GGA-PBEsol predicts that a sheet of HfTiTe4 has a workfunction of 4.82 eV.
r²SCAN predicts that O5 Sb2 (P2_1/c) (at 2.5 GPa) has a longest center-to-vertex distance in the Sb coordination polyhedron of 2.138 Å and a dilatation ΔV/V of -1.563 %.
PW91 gives C1 O8 Si1 Sn2 (P3m1) (remark: doubtful: it includes the strain energy of another functional's geometry) a heat of formation of -1.20 eV atom⁻¹.
GGA-PBE predicts that Ge2N2O (Cmc21) (-2.4% biaxial strain in the (100) plane) has an average volume per atom of 13.8 Å^3/atom. Measurements on unstrained Ge2N2O (Cmc21) find a volume of 13.68 Å³/atom (diffraction).